We ran HSE on MgZnGeSeBrCl₃ (Pm) and found that its calculated smallest direct gap is 2.91 eV and its calculated E_gap with SO coupling is 2.82 eV.
We ran r²SCAN on NbSb2 (C2/m) and found that its E_f is -0.32 eV atom⁻¹.
When Ti15S28 (P-1) is calculated with r2SCAN+rVV10, the shear elastic modulus is 38 GPa and the Young modulus is 92 GPa.
We ran r²SCAN on Na2Ti3O7 (P21/m) and found that its incompressibility is 105 GPa.
When WMn₂Zn (Fm3̄m) is calculated with GGA-PBEsol, the V/N is 12.4 Å³/atom.
We ran r²SCAN on BaLaAlTiO6 (F-43m) and found that its incompressibility is 193 GPa.
When Ba₅Sn₃O(100) (I4/mcm) is calculated with r²SCAN (remark: on (100), N next to Ba, H to Sn), the E_ads(dissociated NH₃, adjacent fragments, r2SCAN) is -0.99 eV.
We ran r2SCAN+U on liebenbergite (Ni₂SiO₄) and found that its max. atomic moment is 1.72 Bohr magnetons, its magnetization is 0.00 T and its energetic preference for ferromagnetism over the lowest-lying alternative ordering is -4 meV per magnetic atom. In experiments on it, the ordered moment is 2.08 μB (for Ni, 2 K, neutron powder diffraction).
When BaLaZr₃Os₂SnS (P4/nmm) is calculated with r²SCAN, the E_f is -1.03 eV atom⁻¹.
When Cr2GeN (Cmcm) is calculated with r²SCAN, the magnetization M is 0.00 μ_B/atom.
We ran r2SCAN+rVV10 on Cu₂TeSe₂ (C2) and found that its V/N is 21.1 Å³/atom.
We ran r²SCAN on Ni₂TiSn(112) (P4/mmm) (nonmagnetic calculation) and found that its surface formation energy is 1.37 J/m².
When Sr₁₂CoMo₁₁O₄₈ (C2) is calculated with r2SCAN+U, the E_f is -2.56 eV atom⁻¹.
We ran HSE on CdIr2Se4 (Fd-3m) and found that its calculated bandgap energy is 1.63 eV.
We ran the study of doping limits (r2SCAN+rVV10, against HSE06's band edges) on Cd5Te4S (R3m) and found that its n-type doping limit below the conduction band minimum is -0.58 eV and its p-type pinning energy relative to the VBM is -0.24 eV.
When BaPdSnS₄ (I4/mcm) is calculated with r²SCAN, the calculated smallest direct gap is 1.37 eV.
When skutterudite IrSb₃ is calculated with r2SCAN+rVV10, the shear elastic modulus is 70 GPa and the Young modulus is 173 GPa.
When MnFe₃Si₄ (R3) is calculated with r²SCAN, the mass density is 6.25 g/cm^3, the decomposition energy ΔE_d (compound minus competing phases) is 26 meV per atom, the cohesive energy is 4.77 eV atom⁻¹ and the total density of states (TDOS) at E_F is 0.53 per eV per atom.
When K4YSb3Te8 (R-3m) is calculated with r2SCAN+rVV10, the mass density is 4.87 g/cm^3, the decomposition energy ΔE_d (compound minus competing phases) is 26 meV per atom and the cohesive energy is 3.13 eV atom⁻¹.
We ran r²SCAN on ReCoAu₂Al₃ (Cmcm) and found that its V/N is 14.3 Å³/atom.
We ran HSE on InN (F4̄3m) and found that its calculated bandgap energy is 0.50 eV. Experiment gives it a band gap of 0.61 eV (zincblende, direct).
We ran r²SCAN on Pb2GaTaO6 (R3) and found that its E_f is -2.12 eV atom⁻¹.
We ran r2SCAN+rVV10 on Ga₇Al₇O₁₈ (R32) and found that its V/N is 12.0 Å³/atom.
When SrMnGe (P4/nmm) (compare: elements) is calculated with RPBE, the V_0 (RPBE) is 24.93 Å³/atom, the formation energy computed using the RPBE functional is -0.376 eV atom⁻¹ and the RPBE max. site moment is 3.68 Bohr magnetons. In experiments on it, the volume is 24.26 Å³/atom (diffraction).